| compound | space group | experimental value | functional | result |
|---|---|---|---|---|
| rock-salt CsF | Fm-3m | Poisson's ratio = 0.318 (Voigt-Reuss-Hill average of Haussühl's measured elastic constants), Debye temperature = 245 K | DFT-PBEsol | Poisson's ratio from the Hill-averaged bulk and shear moduli 0.319; polycrystalline longitudinal elastic wave velocity v_l 2.884 km/s; transverse acoustic velocity v_T in polycrystalline form 1.489 km/s; Debye temperature Θ_D from the average sound velocity 167.0 K |
| zinc-blende BN | - | volume = 5.91 Å³/atom (diffraction) | DFT-r2SCAN | volume 6 Å3/atom |